Simulation summary

With HSE06@PBE, we obtain for InAlN2 (R3m) a calculated Eg^dir of 1.915 eV. Experimentally, Al0.5In0.5N (alloy, wurtzite, P63mc) has an optical gap of 2.56 eV (film, sputtered on sapphire, degenerate n-type 10^20-10^21 cm-3, Burstein-Moss shifted). With HSE06@PBE, we obtain for GaAlN2 (P3m1) (on the lattice of InAlN2) a calculated Eg^dir of 2.779 eV. Calculations on rock-salt LiCl (Fm-3m) (+3% biaxial strain in the (110) plane, other dimensions held) with GW (G₀W₀@PBE) yield a calculated Eg^dir of 8.558 eV. As measured, unstrained LiCl (Fm-3m) has an optical gap of 8.6 eV (lowest absorption peak). Calculations on LuRbTe₂ (No. 166) with HSE06@PBE yield a calculated Eg^dir of 2.852 eV.